First-principles data

According to PBEsol, Reuss's bound at 300 K, Hf₄Al₃ (P6/mmm, no. 191) has a Reuss bulk modulus at 300 K by PBEsol of 118.4 GPa.
According to PBEsol, Reuss's bound at 300 K, BaSi₂ (R3̄m, no. 166) has a Reuss bulk modulus at 300 K by PBEsol of 50.1 GPa. In experiments on BaSi2 (Pnma), the bulk modulus is 27.94 GPa (powder, high-pressure X-ray diffraction).
At the PBEsol, Reuss's bound at 300 K level, TbPd₂P₂ (I4/mmm, no. 139) shows a Reuss bulk modulus at 300 K by PBEsol of 141.7 GPa.
According to PBEsol, Reuss's bound at 300 K, cubic BP has a Reuss bulk modulus at 300 K by PBEsol of 165 GPa. Experiment gives it a bulk modulus of 170 GPa (zincblende).
At the PBEsol, Reuss's bound at 300 K level, CaAgSn (Pnma) shows a Reuss bulk modulus at 300 K by PBEsol of 53 GPa.
According to PBEsol, Reuss's bound at 300 K, Y2CH2 (P-3m1) has a Reuss bulk modulus at 300 K by PBEsol of 95 GPa.
At the PBEsol, Reuss's bound at 300 K level, Rh2As (Fm-3m) shows a Reuss bulk modulus at 300 K by PBEsol of 209.9 GPa.
At the PBEsol, Reuss's bound at 300 K level, SmPaC₂ (R3̄m, no. 166) shows a Reuss bulk modulus at 300 K by PBEsol of 146 GPa.